First-principles data

We ran r²SCAN+D3(BJ)-ATM on a (100) slab of Cs2RbNbOF5 (I4mm) (slab thickness = 6.6 Å) and found that its calculated energy gap is 0.00 eV.
We ran rMS-RPBEl on the (11-20) surface of ZrNbW2N4 (P-6m2) (7.3 Å film) (remark: doubtful: it includes the strain energy of another functional's geometry) and found that its specific surface energy is 1.80 J m⁻².
When Ba2Y2Bi2S (I4/mmm) is calculated with BEEF-vdW, the calculated energy gap is 0.00 eV.
When a (110) slab of Hf2TaNi (P4/mmm) (slab thickness = 6.6 Å) is calculated with HSE06 (remark: doubtful: it includes the strain energy of another functional's geometry), the specific surface energy is 1.95 J m⁻².
When a (001) slab of TaPt3Ni (C2/c) (slab thickness = 6.7 Å) is calculated with HSE06 (remark: doubtful: it includes the strain energy of another functional's geometry), the specific surface energy is 2.15 J m⁻².
We ran HSE06+D3(BJ) on a sheet of HfZrVS6 (Cm) (1 layer) and found that its calculated energy gap is 0.97 eV.
We ran r²SCAN on an O(B) center (site 1 of 4) in FeNi5B6 (Amm2) (sublattice concentration 1/18) and found that its mean density of states in a window of roughly ±0.4 eV centred on E_F is 0.353 states/eV per atom, its spin polarisation near the Fermi level is -6.26 %, its total magnetic moment per cell is 4.96 Bohr magnetons and its highest spin moment of any atom is 1.792 Bohr magnetons.
When the (110) surface of Ti4CuGa5 (P4/m) (13.1 Å film) is calculated with LDA, the electron work function is 3.76 eV.
We ran SCAN0 on ilmenite-type nickel(II) titanate and found that its calculated largest E_g near the Fermi energy is 5.297 eV, its calculated energy gap between occupied and unoccupied states is 5.297 eV and its highest spin moment of any atom is 1.763 Bohr magnetons. Experimentally, NiTiO3 (R-3) has an ordered moment of 2.25 μB (for Ni).
We ran LDA on Se substituting for As (next to 2 Al and 2 Ga) in Ga3AlAs4 (P-4m2) (1 in 16) and found that its calculated largest E_g near the Fermi energy is 0.439 eV and its calculated energy gap between occupied and unoccupied states is 0.000 eV. When Ga0.75Al0.25As (alloy, F-43m) is measured, the band gap is 1.81 eV (film, 300 K, direct, reflectivity).
When a (100) slab of TaPd2 (Immm) (slab thickness = 7.1 Å) is calculated with rev-vdW-DF2, the electron work function is 4.57 eV.
When a (11-20) slab of Ba2NiCu (R3m) (slab thickness = 8.6 Å) is calculated with SOGGA, the electron work function is 2.45 eV.
We ran PET-OMAD-S (machine-learned potential) on a Ge(Al)× center in Hf3PtAl3Ge2 (P31m) (27-atom cell, μ_i = μ_i(pure element)) and found that its formation energy is 0.79 eV.
We ran rVV10 on a v(Se)× center (next to 1 Hf and 2 Zr) in Hf3ZrS6Se2 (Pm) (supercell size: 24 atoms) (remark: doubtful: the moment doesn't fit the electron count, so bands are partly filled on this k-mesh) and found that its total magnetic moment per cell is 1.708 Bohr magnetons and its highest spin moment of any atom is 0.267 Bohr magnetons.
When pentavanadium octasulfide (V5S8) (C2/m) is calculated with PBEsol+DMFT, the highest long-lived on-site d-electron moment in the paramagnetic (PM) phase is 2.090 Bohr magnetons and the largest instantaneous d-shell magnetic moment is 2.479 Bohr magnetons.
When Ti4AgIn3 (Fmmm) is calculated with r²SCAN+SOC, the mean density of states in a window of roughly ±0.4 eV centred on E_F is 0.954 states/eV per atom.
We ran LDA on Pb5SSe3Te (Cm) (remark: doubtful) and found that its hole effective mass (harmonic mean over directions) is 0.115 m₀.
We ran PBEsol on Ti2ZnN (P63/mmc) and found that its mean density of states in a window of roughly ±0.4 eV centred on E_F is 0.544 states/eV per atom.
When zirconium disilicide (ZrSi2) (C2/c) is calculated with r²SCAN, the a is 3.688 Å, the lattice parameter b is 14.87 Å and the c-axis lattice parameter is 3.666 Å.
When a (010) film of FeCoSi (about 7 Å thick, with Zr for the outermost Co) is calculated with PBEsol, the net spin moment is 0.49 Bohr magnetons per atom.
We ran WC on a (100) slab of Na4LiI5 (Immm) (slab thickness = 8.9 Å) and found that its VBM depth below vacuum is 5.60 eV.
We ran TM on a (11-20) slab of Cs2K2HgSb2 (R-3m) (slab thickness = 9.1 Å) and found that its VBM depth below vacuum is 2.79 eV.
When a (001) slab of TaNi (P4/nmm) (slab thickness = 5.8 Å) is calculated with r²SCAN, the mean nearest-neighbor separation is 2.531 Å, the geometric slab thickness excluding atomic radii is 3.803 Å and the minimum nearest-neighbour distance is 2.531 Å.
We ran r²SCAN on Ru substituting for Co (next to 8 Co and 4 Cu) in Co5NiCu2 (Pmm2) (1 in 20) and found that its mean density of states in a window of roughly ±0.4 eV centred on E_F is 0.821 states/eV per atom, its spin polarisation near the Fermi level is -63.78 % and its highest spin moment of any atom is 1.978 Bohr magnetons.
When Zr2AlSi2 (Immm) is calculated with BEEF-vdW (remark: doubtful: it includes the strain energy of another functional's geometry), the formation energy per atom is -0.75 eV/atom.
We ran PBEsol on a neutral Pd vacancy (site 4 of 5) in MgMnPd14 (P4/mmm) (32-atom cell, from the pure elements) and found that its formation energy is 1.55 eV.
When a Sc(Ta) center in L12 TaIr3 (Pm-3m) (sublattice concentration 1/8) is calculated with r²SCAN+rVV10, the mean density of states in a window of roughly ±0.4 eV centred on E_F is 0.408 states/eV per atom.
We ran PBEsol on KAg2SbSe4 (I-42m) and found that its calculated energy gap is 0.00 eV.
We ran r²SCAN+rVV10 on a Rh(Mg)× center (next to 3 Rh) in Ba4Mg2RhCu (P-6m2) (32-atom cell, μ_i = μ_i(pure element)) (remark: doubtful) and found that its formation energy is 0.20 eV.
When Cs4Ca2Cl4I3Br (Amm2) is calculated with AM05, the CBM effective mass is 0.35 m₀.
We ran HSE06 on a (101) slab of Ca5Pd4Au (P4/mmm) (slab thickness = 13.7 Å) (remark: doubtful: it includes the strain energy of another functional's geometry) and found that its specific surface energy is 1.11 J m⁻².
We ran r²SCAN on a (10-10) slab of LaScCu4 (P6/mmm) (slab thickness = 7.3 Å) and found that its specific surface energy is 1.37 J m⁻².